{"formula": "TiIr", "sg": "Cmmm, orthorhombic", "xc": "optB86b-vdW", "atomic volume [Å³/atom]": 14.8, "lab value": "TiIr (P4/mmm): volume = 14.74 Å³/atom (diffraction)"}
{"formula": "Mg2AgGaTe4", "sg": "I-42m, tetragonal", "case": "+1.5% axial strain in the [001] direction", "xc": "LDA", "atomic volume [Å³/atom]": 30.8}
{"formula": "La2VNiO6", "sg": "R-3, rhombohedral", "xc": "PET-OMat-S (machine-learned potential)", "remark": "not the ground state", "atomic volume [Å³/atom]": 12.2}
{"formula": "HgSb2F8", "sg": "C2/m", "xc": "PBEsol", "atomic volume [Å³/atom]": 16.4}
{"formula": "CuAl", "sg": "Pm-3m, cubic", "case": "biaxial ε∥ = +0.8%, (001) plane", "xc": "EAM (force field)", "atomic volume [Å³/atom]": 11.6, "lab value": "unstrained CuAl (C2/m): volume = 14.03 Å³/atom (diffraction)"}
{"formula": "B1 niobium carbide", "case": "biaxial ε∥ = +2%, (110) plane", "xc": "MEAM (force field)", "atomic volume [Å³/atom]": 12.1, "lab value": "unstrained NbC (Fm-3m): volume = 11.16 Å³/atom (diffraction)"}
{"formula": "Cu3MoN4", "sg": "Pmn21, orthorhombic", "xc": "PBEsol", "atomic volume [Å³/atom]": 10.9}
{"formula": "MgScNO", "sg": "P4/mmm, tetragonal", "case": "pressure: 10 GPa", "xc": "r²SCAN", "atomic volume [Å³/atom]": 10.1}
{"formula": "indium selenoiodide (InSeI)", "sg": "C2/m, monoclinic", "xc": "SevenNet-l3i5+D3(BJ) (machine-learned potential)", "remark": "doubtful: it relaxed to a cell whose proportions differ from the given one's by over 8%", "atomic volume [Å³/atom]": 34.4, "lab value": "InSeI (I41/a): volume = 36.45 Å³/atom (diffraction)"}
{"formula": "Ba2AuSb", "sg": "Fm-3m, cubic", "xc": "HSE06", "atomic volume [Å³/atom]": 35.4}
{"formula": "KAsS2", "sg": "P-3m1, trigonal", "xc": "PET-OMAD-S+D3(BJ) (machine-learned potential)", "atomic volume [Å³/atom]": 21.7}
{"formula": "In3Al2As3Sb2", "sg": "R3m, rhombohedral", "xc": "HISS", "atomic volume [Å³/atom]": 28.3}
{"formula": "Si2SeS3", "sg": "C2", "xc": "PET-OMAD-S+D3(BJ) (machine-learned potential)", "atomic volume [Å³/atom]": 21.1}
{"formula": "Pb5CdS6", "sg": "C2/m, monoclinic", "xc": "HSE06", "atomic volume [Å³/atom]": 25.6}
{"formula": "BaAuInGe2", "sg": "I-4m2, tetragonal", "xc": "LAK", "atomic volume [Å³/atom]": 26.0}
{"formula": "MoSi2-type Ti2Pd", "sg": "I4/mmm, tetragonal", "xc": "HSE03", "atomic volume [Å³/atom]": 15.9, "lab value": "volume = 16.00 Å³/atom (diffraction)"}
{"formula": "Hf2Ru", "sg": "P-3m1", "xc": "PBEsol", "atomic volume [Å³/atom]": 17.8}
{"formula": "CaH2CdO2Cl2", "sg": "P3m1, trigonal", "xc": "r2SCAN+D4", "atomic volume [Å³/atom]": 15.2}
{"formula": "Pb6S5", "sg": "C2/m", "xc": "PBEsol", "atomic volume [Å³/atom]": 26.7}
{"formula": "SrIrNiB2", "sg": "I-4m2, tetragonal", "xc": "PBEsol", "atomic volume [Å³/atom]": 14.5}
{"formula": "GeHfO3", "sg": "R3m", "xc": "PBEsol", "atomic volume [Å³/atom]": 13.8}
{"formula": "gallium nitride (GaN)", "sg": "Cmc21, orthorhombic", "xc": "PET-OMAD-S (machine-learned potential)", "atomic volume [Å³/atom]": 11.4, "lab value": "GaN (P63mc): volume = 11.52 Å³/atom (diffraction)"}
{"formula": "Ti3Ru", "sg": "Fm-3m", "xc": "HSE12s", "remark": "doubtful: the cells may be in different spin or electronic states, so their differences needn't come from the stated change", "atomic volume [Å³/atom]": 15.3}
{"formula": "silver aluminum sulfide (AgAlS2)", "sg": "R-3m, rhombohedral", "case": "-3.6% axial strain in the [1-100] direction", "xc": "PBEsol", "atomic volume [Å³/atom]": 18.8, "lab value": "unstrained AgAlS2 (P3m1): volume = 18.14 Å³/atom (diffraction)"}
{"formula": "RuCuZnSn", "sg": "F-43m", "xc": "OFR2", "atomic volume [Å³/atom]": 14.7}
{"formula": "NaLi2Lu3S6", "sg": "C2/m, monoclinic", "xc": "r²SCAN", "atomic volume [Å³/atom]": 20.2}
{"formula": "Cd5Cu", "sg": "P-3m1, trigonal", "xc": "HSE06", "atomic volume [Å³/atom]": 20.3}
{"formula": "PbHgSSe", "sg": "P63mc", "case": "at 1 GPa", "xc": "rVV10", "atomic volume [Å³/atom]": 29.1}
{"formula": "LaYO2", "sg": "R-3m, rhombohedral", "xc": "PBEsol+U", "atomic volume [Å³/atom]": 20.3}
{"formula": "YCuOSe", "sg": "P4/nmm, tetragonal", "xc": "r²SCAN", "atomic volume [Å³/atom]": 16.4}
{"formula": "TaV3Si2C2", "sg": "P3m1, trigonal", "xc": "r²SCAN", "atomic volume [Å³/atom]": 11.9}
{"formula": "BaPt2Cu4", "sg": "I4/mmm, tetragonal", "xc": "mBEEF", "atomic volume [Å³/atom]": 16.0}